Computed values

ZnLuAlSe<sub>4</sub> (I-4), at p = 2 GPa by HSE06+BSE -> optical reflectance for 589 nm light 26.63 %, 589 nm refractive index 3.133
IrAg<sub>7</sub> (Fm-3m) by SevenNet-l3i5 (machine-learned potential) -> G<sub>Hill</sub> 30.79 GPa, VRH Young's modulus 84.67 GPa, stiffness matrix element C11 137.7 GPa, stiffness matrix element C12 100.5 GPa, stiffness matrix element C44 43.14 GPa, Hill-averaged Poisson ratio 0.375
In4P2AsSb (Pmm2) by HSE -> calculated direct gap E<sub>g</sub>,dir 0.300 eV
bilayer nickelate La<sub>3</sub>Ni<sub>2</sub>O<sub>6</sub>, +1.2% equibiaxial strain in (001) by SevenNet-0 (machine-learned potential) -> average volume per atom 14.3 Å³ per atom [observed: unstrained La3Ni2O6 (I4/mmm): volume = 13.83 Å³/atom (298 K, diffraction)]
Co2NiSn (P4/mmm) by optB86b-vdW (remark: without LO-TO splitting) -> highest phonon wavenumber at q = 0 (without LO–TO splitting) 265 1/cm
SrMnSeO6 (P312), on the lattice of SrMnSO6 by r²SCAN -> maximum site-projected spin moment 2.530 μB, atomic orbital magnetic moment (most magnetic element) -0.015 μB
Ag<sub>3</sub>AsSe<sub>3</sub> (R3c), +1.5% equibiaxial strain in (0001) by mBJ -> reciprocal of the direction-averaged inverse hole effective mass 0.468 m0
C<sub>4</sub>H<sub>9</sub>NO<sub>4</sub>Te (Pc) by rVV10 -> average electron effective mass 1.34 m0
C<sub>6</sub>H<sub>4</sub>ClNO<sub>2</sub> (P-1), at p = 4.5 GPa by rVV10 -> average electron effective mass 1.09 m0
Mo<sub>4</sub>AlGeC<sub>2</sub> (P-6m2) by PET-OMat-S (machine-learned potential) -> stiffness matrix element C44 109.1 GPa, Hill-averaged Poisson ratio 0.315, aggregate compressional wave velocity V<sub>P</sub> 6.210 km s⁻¹, transverse sound velocity v<sub>t</sub> of the polycrystalline aggregate 3.227 km s⁻¹, Debye temperature Θ<sub>D</sub> from the average sound velocity 452.7 K
3R-TaSe<sub>2</sub>, at p = 4 GPa by rev-vdW-DF2 -> D(E) averaged from about 0.2 eV below to about 0.2 eV above E<sub>F</sub> 0.790 states/eV per atom, Fermi velocity averaged over the Fermi surface 2.820 10⁵ m/s
AgAuZnSiTe<sub>4</sub> (I-4) by SCAN+rVV10 -> ΔE<sub>f</sub> -0.12 eV per atom
C2Cl4N3P (Cmcm), at 1 GPa by rVV10 -> reciprocal of the direction-averaged inverse hole effective mass 1.555 m0
SrPtBr6 (R-3m) by TASK -> reciprocal of the direction-averaged inverse hole effective mass 1.968 m0
BaPd2S4 (P21/m), +0.8% biaxial strain in the (001) plane by GW (G0W0@PBE) -> calculated direct gap E<sub>g</sub>,dir 1.773 eV
MgTiN2 (I41/amd) by HSE -> calculated band gap E<sub>g</sub> 0.76 eV